Q: What does r²SCAN give for Pb4CdSe5 (space group I4/m)?
A: The highest zone-centre vibration of the computed cell is 142.2 cm⁻¹.

Task: estimate the HSEsol result for ZnNi2IrB (space group No. 123).
Answer: density of states within about 0.2 eV of the Fermi level 0.118 states/eV per atom

Task: estimate the r²SCAN result for Mg3Hf4Zr2 (space group P-1) (remark: without LO-TO splitting).
Answer: highest zone-center phonon 247 cm-1

Q: What does r²SCAN give for Cs<sub>2</sub>CaCdP<sub>2</sub> (space group P-4m2, No. 115)?
A: The calculated smallest direct gap is 1.444 eV.

Q: What does SevenNet-l3i5 (machine-learned potential) give for Nb<sub>5</sub>Ru (space group P4/mmm, No. 123)?
A: The volume is 17.5 Å³/atom.

Task: estimate the r²SCAN result for baddeleyite-type TiO2 (space group P21/c).
Answer: lowest optical phonon at the zone centre (negative if imaginary) 132.6 cm⁻¹, mean lattice thermal conductivity at 300 K 9.821 W/(m K) and mean lattice thermal conductivity at 300 K with a single isotope of each element 9.871 W/(m K)
When TiO2 (phase not stated) is measured, the thermal conductivity is 8.8 W/(m K).

Task: estimate the AM05 result for TaZrC2 (space group Pmmn) (on the lattice of TaNbC2).
Answer: density of states within about 0.2 eV of the Fermi level 0.264 states/eV per atom

Q: What does PBEsol give for YIn2GaN4 (space group P3m1)?
A: The electron effective mass is 0.12 m_e.

Task: estimate the optB88-vdW result for GaB<sub>3</sub>As<sub>3</sub>Sb (space group P3m1, No. 156).
Answer: elastic constant C44 60.95 GPa, Poisson's ratio (Hill average) 0.179, Vickers hardness (empirical estimate) 11.24 GPa, longitudinal speed of sound in a polycrystal 6.004 km/s, transverse speed of sound in a polycrystal 3.753 km/s and elastic Debye temperature 473.0 K

Q: What does PBEsol give for ScZn2Si (space group P4/mmm)?
A: The bulk modulus is 99 GPa.

Q: What does PBEsol give for GeSi<sub>2</sub> (space group I-4m2, No. 119) (under biaxial strain of -3% in the (001) plane) (remark: without LO-TO splitting)?
A: The highest zone-center phonon is 493 cm-1.

Task: estimate the HSEsol result for PtPdSi (space group F-43m, No. 216).
Answer: density of states within about 0.2 eV of the Fermi level 0.370 states/eV per atom and mean Fermi velocity 7.551 10⁵ m/s

Q: What does PET-OMat-S (machine-learned potential) give for NiAuIn (space group F-43m)?
A: The bulk modulus is 100 GPa.

Task: estimate the OFR2 result for cadmium monoxide (CdO) (space group P6<sub>3</sub>/mmc, No. 194).
Answer: density of states within about 0.4 eV of the Fermi level 0.277 states/eV per atom

Q: What does B3LYP give for wurtzite GaP (space group P63mc) (+3% biaxial strain in the (11-20) plane)?
A: The calculated smallest direct gap is 2.335 eV.
Experiment gives GaP (P63mc) a band gap of 2.19 eV (nanostructure, film, 10 K, photoluminescence excitation).

Task: estimate the DD-r2SCANH result for Li<sub>2</sub>BaSrSb<sub>2</sub> (space group P-4m2, No. 115).
Answer: calculated smallest direct gap 2.535 eV